DFT results

We ran DFT-HSE06 on Y3Sc5O4 in C2 and found that its V/N is 17.3 Å³/atom. When orthorhombic AlGaP2 in Pmn2_1, #31 is calculated with DFT-PBEsol, the V/N is 21.4 Å³/atom. When orthorhombic Cs2AgAuTiS4 in C222, #21 (external pressure of 1 GPa) is calculated with HISS+SOC, the V/N is 27.0 Å³/atom. When hexagonal Zr5TiN6 in P-6m2, #187 is calculated with DFT-PBEsol, the V/N is 11.4 Å³/atom. We ran PET-OMAD-S (machine-learned potential) on rhombohedral Sn4SSe3 in R-3m, #166 (uniaxial [1-100] strain of -3.6%) and found that its V/N is 25.4 Å³/atom. When tetragonal EuNi2Si2 in I4/mmm, #139 is calculated with MACE-MPA-0 (machine-learned potential), the V/N is 16.0 Å³/atom. When monoclinic NbVB8 in C2/m, #12 is calculated with DFT-r2SCAN, the V/N is 8.5 Å³/atom. We ran BLYP on monoclinic RuGe2 in C2/m, #12 (uniaxial [100] strain of -0.5%) and found that its V/N is 17.1 Å³/atom. We ran DFT-PBEsol on orthorhombic KRb3Cl4F4 in Amm2, #38 and found that its V/N is 23.7 Å³/atom. When hexagonal vanadium(II) sulfide in P-6m2, #187 is calculated with DFT (LDA), the V/N is 12.5 Å³/atom. Experimentally, VS (P63/mmc) has a volume of 14.21 Å³/atom (diffraction). When monoclinic TaW2CN2 in Cm, #8 is calculated with DFT-r2SCAN, the V/N is 10.4 Å³/atom. We ran HISS+SOC on L12 Pt3Cd and found that its V/N is 15.8 Å³/atom.